* V₃B₄ (Immm), +1% uniaxial strain along [100]: DFT (r2SCAN) wavenumber of the lowest-lying optical phonon at the Brillouin zone centre (negative if imaginary) 247.6 cm^-1
* SrBi₂O₄ (C2/m), +0.75% biaxial strain in the (100) plane: r2SCAN+D3(BJ) wavenumber of the lowest-lying optical phonon at the Brillouin zone centre (negative if imaginary) 34.74 cm^-1
* CuH₄WNS₄ (I4̄): MACE-MPA-0+D3(BJ) (machine-learned potential) volume per atom 16.0 Å^3/atom
* Ta4Co3 (P6/mmm): MS-PBEl volume per atom 14.2 Å^3/atom
* LaSeO₃Cl (P2₁/m): DFT-LDA E_f -2.26 eV/atom
* GaAl3PAs3 (Cm), -1% biaxial strain in the (010) plane: DFT (PBEsol) volume per atom 21.9 Å^3/atom
* lithium metazirconate (Li₂ZrO₃) (C2/c): DFT (PBEsol) calculated band gap 4.57 eV; vs expt.: smallest direct gap = 5.5 eV (powder, UV-vis diffuse reflectance)
* MgTe (R3m), +1% biaxial strain in the (0001) plane: hybrid DFT (HSE06) calculated band gap 3.14 eV; vs expt.: unstrained MgTe (F-43m): band gap = 3.5 eV (quoted in the Experimental column of Table 1)
* AgCu2I4 (P-42m), +1.2% biaxial strain in the (001) plane: GFN1-xTB (tight binding) volume per atom 33.4 Å^3/atom
* Au₃In (Pmmn), -3% uniaxial strain along [001]: DFT (r2SCAN) lattice constant b 6.152 angstrom, volumetric mass density 15.97 g/cm^3, mean nearest-neighbour distance 2.906 angstrom, shortest center-to-vertex distance in the Au coordination polyhedron 2.903 angstrom, average strain perpendicular to the loading direction 1.377 %; vs expt.: Au3In (Pmmn): a = 4.746, b = 5.864, c = 5.168 Å (diffraction, on the paper's own axes)
* Fe₂NiGa inverse Heusler alloy, on the lattice of Fe2NiSi: PBEsol+SOC DOS within ~0.2 eV of E_F 0.582 states/eV per atom, maximum site-projected spin moment 2.556 μ_B, magnitude of the largest atomic orbital magnetic moment 0.052 μ_B
* CaLaAgTe₃ (P2₁/m): TASK calculated lowest direct band-gap energy E_dir 1.775 eV
* NbPt₃ (Pm3̄m): CHGNet 0.3.0 (machine-learned potential) (remark: without LO-TO splitting) maximum zone-center phonon frequency (no LO-TO splitting) 113 cm^-1
* Ca₈AgAu₃ (P422): rev-vdW-DF2 (remark: doubtful) DOS within ~0.4 eV of E_F 0.757 states/eV per atom
* Cs₂GeCl₅Br (I4mm): HISS conduction-band effective mass 0.62 m₀
* Y3PdIn2Al3 (P-62m): DFT-LDA volume per atom 20.7 Å^3/atom
* Al8PAs3Sb4 (R3m): DFT (r2SCAN) E_f -0.41 eV/atom
* PbAl₄Sb₄S (R3m): HISS (remark: without LO-TO splitting) maximum zone-center phonon frequency (no LO-TO splitting) 439 cm^-1
* NiGaP (F4̄3m): DFT-LDA volume per atom 13.5 Å^3/atom
* Ru₁₀SiGe (C2/m): hybrid DFT (HSE06) E_f 0.01 eV/atom
* scandium sesquisulfide (Sc₂S₃) (Pbcn): DFT (PBEsol) calculated lowest direct band-gap energy E_dir 1.304 eV; vs expt.: Sc2S3 (Fddd): band gap = 2.8 eV
* Au₂Ga₂SSe₃ (C2): SevenNet-0 (machine-learned potential) K_0 45 GPa
* KPbSb (P4/nmm): DFT (r2SCAN) (remark: doubtful: it includes the strain energy of another functional's geometry) E_f -0.36 eV/atom
* La₂CuSi₃ (P6̄m2), on the lattice of La2AgSi3: hybrid DFT (HSE06) (remark: doubtful) DOS within ~0.2 eV of E_F 0.426 states/eV per atom
* MgTiGa2 (P4/mmm): hybrid DFT (HSE06) (remark: without LO-TO splitting) maximum zone-center phonon frequency (no LO-TO splitting) 328 cm^-1
* In5P2AsN2 (R3m): DFT (r2SCAN) E_f -0.07 eV/atom
* Sb4O2S2TeSe (Cm), +1% uniaxial strain along [010]: optB88-vdW calculated band gap 0.78 eV
* aluminium phosphide (AlP) (P4₂/mnm), +1% biaxial strain in the (100) plane: RS-DDH calculated lowest direct band-gap energy E_dir 2.436 eV; vs expt.: unstrained AlP (F-43m): smallest direct gap = 3.56 eV (300 K)
* MoW₃O₁₂ (Pm), +1.6% biaxial strain in the (001) plane, other dimensions held: DFT (PBEsol) wavenumber of the lowest-lying optical phonon at the Brillouin zone centre (negative if imaginary) -197.8 cm^-1
* SrCaLa2Pt8 (C2/m): HISS calculated band gap 0.00 eV
* rock-salt GeSe (Fm-3m): PET-MAD-S 1.6 (machine-learned potential) (remark: doubtful: the cell's symmetry or starting geometry may have kept it from a lower structure) volume per atom 22.4 Å^3/atom; vs expt.: GeSe (Pnma): volume = 22.57 Å³/atom (diffraction)
* MoN₂F₄ (P1̄): rVV10 K_0 17 GPa